Calculations on triclinic silicon dioxide [No. 1] with optB88-vdW yield a calculated widest DOS gap near the Fermi level EF of 6.020 eV and a calculated HOMO-LUMO energy gap ΔEHL of 6.020 eV. In experiments on SiO2 (phase not stated), the band gap is 9.0 eV (indirect). With hybrid DFT (HSE06), we obtain for CaH2O2 [P21/c] a calculated widest DOS gap near the Fermi level EF of 6.228 eV and a calculated HOMO-LUMO energy gap ΔEHL of 6.228 eV. With MVS, we obtain for a neutral bromine vacancy (next to 1 Sc) in rhombohedral Br6KNa2Sc [No. 146] (calculated in a cell of 40 atoms) a calculated widest DOS gap near the Fermi level EF of 4.092 eV and a calculated HOMO-LUMO energy gap ΔEHL of 0.000 eV. Calculations on Al2PAs [Pmm2] with hybrid DFT (HSE06) yield a calculated widest DOS gap near the Fermi level EF of 2.045 eV and a calculated HOMO-LUMO energy gap ΔEHL of 2.045 eV. Calculations on a neutral mercury antisite on the titanium site in monoclinic Br4HgTi2 [No. 12] (calculated in a cell of 28 atoms) with TPSSh (remark: doubtful: the k-mesh, or the interpolation on it, may be too coarse) yield a calculated widest DOS gap near the Fermi level EF of 1.111 eV, a calculated HOMO-LUMO energy gap ΔEHL of 1.111 eV, a net spin magnetisation per cell of 2 Bohr magnetons and a maximum spin magnetic moment on a single atom of 0.860 Bohr magnetons. Calculations on platinum incorporated on the gold sublattice in tetragonal At4Au2Zn [No. 111] (substituted fraction x = 1/8) with hybrid DFT (HSE06) yield a calculated widest DOS gap near the Fermi level EF of 0.405 eV and a calculated HOMO-LUMO energy gap ΔEHL of 0.000 eV. With DD-r²SCANH, we obtain for IrSF [R3m] a calculated widest DOS gap near the Fermi level EF of 2.363 eV and a calculated HOMO-LUMO energy gap ΔEHL of 2.363 eV. With hybrid DFT (HSE06), we obtain for monoclinic BaCrCuTe3 [No. 11] a calculated widest DOS gap near the Fermi level EF of 0.382 eV, a calculated HOMO-LUMO energy gap ΔEHL of 0.382 eV and a maximum spin magnetic moment on a single atom of 3.469 Bohr magnetons. Calculations on silver incorporated on the copper sublattice in cubic copper(I) tetracyanoborate [No. 215] (substituted fraction x = 1/4) with N12 yield a calculated widest DOS gap near the Fermi level EF of 3.419 eV and a calculated HOMO-LUMO energy gap ΔEHL of 3.419 eV. With hybrid DFT (HSE06), we obtain for lead incorporated on the gold sublattice (site 2 of 2) in orthorhombic Au4S3Tl2 [No. 59] (substituted fraction x = 1/16) a calculated widest DOS gap near the Fermi level EF of 1.276 eV and a calculated HOMO-LUMO energy gap ΔEHL of 0.000 eV. Measurements on undoped Au4S3Tl2 (phase not stated) find a band gap of 1.63 eV (direct). With GW (G₀W₀@r²SCAN), we obtain for a neutral oxygen vacancy (3-fold site) in tetragonal As2HfMnO8 [No. 119] (calculated in a cell of 36 atoms) (remark: not the ground state) a calculated widest DOS gap near the Fermi level EF of 4.031 eV and a calculated HOMO-LUMO energy gap ΔEHL of 4.031 eV. Calculations on silicon incorporated on the oxygen sublattice (2-fold site) in palmierite-type Ba3Nb2O8 (substituted fraction x = 1/32) with HISS yield a calculated widest DOS gap near the Fermi level EF of 2.465 eV, a calculated HOMO-LUMO energy gap ΔEHL of 2.465 eV, a net spin magnetisation per cell of 2 Bohr magnetons and a maximum spin magnetic moment on a single atom of 0.684 Bohr magnetons. With r²SCANh, we obtain for rhenium incorporated on the indium sublattice in α-copper indium diselenide (substituted fraction x = 1/8) a calculated widest DOS gap near the Fermi level EF of 0.565 eV and a calculated HOMO-LUMO energy gap ΔEHL of 0.565 eV. Experiment gives undoped CuInSe2 (chalcopyrite, I-42d) a band gap of 1.05 eV. With hybrid DFT (HSE06), we obtain for neutral interstitial lead in monoclinic HfO6Pb2Ti [No. 8] (calculated in a cell of 30 atoms) (remark: doubtful: the cell, or its vacuum, may be too small for this result) a calculated widest DOS gap near the Fermi level EF of 1.205 eV and a calculated HOMO-LUMO energy gap ΔEHL of 0.000 eV. With LC-ωPBE, we obtain for As substituting for Sb (next to 1 Co, 1 Rh and 2 Sb) in RhCo3Sb12 [R-3] (1 in 24) a calculated widest DOS gap near the Fermi level EF of 4.077 eV and a calculated HOMO-LUMO energy gap ΔEHL of 4.077 eV. Calculations on aluminum incorporated on the indium sublattice in wurtzite indium(III) arsenide (5.56% Al substitution) with hybrid DFT (HSE06) (remark: doubtful) yield a calculated widest DOS gap near the Fermi level EF of 0.535 eV and a calculated HOMO-LUMO energy gap ΔEHL of 0.535 eV. As measured, InAs (wurtzite, P63mc) has a band gap of 0.48 eV (nanostructure, 10 K, polarized photocurrent spectroscopy).